Computed values

Crystal	Symmetry	System	Method	Result	experiment
HfWCN	P3m1	+0.5% uniaxial strain along [0001]	DFT (PBEsol)	unit-cell parameter a 2.969 angstrom; c 5.799 angstrom; mass per unit volume 14.56 g/cm3; average distance from each atom to its closest neighbor 2.206 angstrom; d_min(W–first shell) 2.160 angstrom; longest W–neighbour distance in the first coordination sphere 2.187 angstrom	-
PbSe	#63	-	rev-vdW-DF2	unit-cell parameter a 4.280 angstrom; lattice constant b 11.99 angstrom; c 4.474 angstrom; mass per unit volume 8.279 g/cm3; average distance from each atom to its closest neighbor 2.847 angstrom	PbSe (rock salt, Fm-3m): density 8.3 g/cm³ (300 K)
CrTiCN	#8	-	DFT (PBEsol)	unit-cell parameter a 5.062 angstrom; lattice constant b 2.991 angstrom; c 5.043 angstrom; mass per unit volume 5.825 g/cm3; average distance from each atom to its closest neighbor 2.052 angstrom; angle between the a and c axes of the conventional cell 110.0 degrees	-
ZnNi3O4	#166	-2% biaxial strain in the (0001) plane	DFT (PBEsol)	unit-cell parameter a 5.773 angstrom; c 7.359 angstrom; mass per unit volume 7.165 g/cm3; average distance from each atom to its closest neighbor 2.069 angstrom; d_min(Ni–first shell) 2.069 angstrom; longest Ni–neighbour distance in the first coordination sphere 2.069 angstrom	-
MgO	#225	-	DFT (PBE)	unit-cell parameter a 4.254 angstrom; mass per unit volume 3.479 g/cm3; average distance from each atom to its closest neighbor 2.127 angstrom; d_min(Mg–first shell) 2.127 angstrom; longest Mg–neighbour distance in the first coordination sphere 2.127 angstrom	a = 4.21 Å (face-centered cubic, single crystal), density 3.5 g/cm³ (periclase)
MoNiCuAl	Pmmm	-1% biaxial strain in the (001) plane	DFT (PBEsol)	unit-cell parameter a 3.621 angstrom; lattice constant b 3.660 angstrom; c 3.846 angstrom; mass per unit volume 7.986 g/cm3; average distance from each atom to its closest neighbor 2.574 angstrom; d_min(Cu–first shell) 2.574 angstrom	-
TaNb2N3	#38	-1.5% uniaxial strain along [100]	DFT (PBEsol)	unit-cell parameter a 2.819 angstrom; lattice constant b 2.939 angstrom; c 15.27 angstrom; mass per unit volume 10.73 g/cm3; average distance from each atom to its closest neighbor 2.200 angstrom; d_min(N–first shell) 2.191 angstrom	-
Li2Zn3Te4	#215	-	DFT (PBEsol)	unit-cell parameter a 6.161 angstrom; mass per unit volume 5.114 g/cm3; average distance from each atom to its closest neighbor 2.663 angstrom; d_min(Te–first shell) 2.652 angstrom; longest Te–neighbour distance in the first coordination sphere 2.684 angstrom	-
In2Ga3Al3N8	Pm	+0.5% biaxial strain in the (100) plane	DFT (PBEsol)	unit-cell parameter a 7.665 angstrom; lattice constant b 3.246 angstrom; c 7.762 angstrom; mass per unit volume 5.443 g/cm3; average distance from each atom to its closest neighbor 1.939 angstrom; d_min(In–first shell) 2.090 angstrom	-
NaHSO4	#14	-	DFT (r2SCAN)	unit-cell parameter a 5.084 angstrom; lattice constant b 7.506 angstrom; c 9.210 angstrom; mass per unit volume 2.459 g/cm3; average distance from each atom to its closest neighbor 1.449 angstrom; angle between the a and c axes of the conventional cell 112.7 degrees	a = 5.147 Å (diffraction, on the paper's own axes); NaHSO4 (P-1): density 2.43 g/cm³ (298 K)
Sn4S4SeTe3	#160	-	DFT (PBEsol)	unit-cell parameter a 7.647 angstrom; c 19.25 angstrom; mass per unit volume 5.442 g/cm3; average distance from each atom to its closest neighbor 2.689 angstrom	-
Ga2AlPAs2	Cm	+2% biaxial strain in the (001) plane	DFT (PBEsol)	unit-cell parameter a 13.38 angstrom; lattice constant b 4.035 angstrom; c 5.517 angstrom; mass per unit volume 4.288 g/cm3; average distance from each atom to its closest neighbor 2.409 angstrom; d_min(Ga–first shell) 2.367 angstrom	-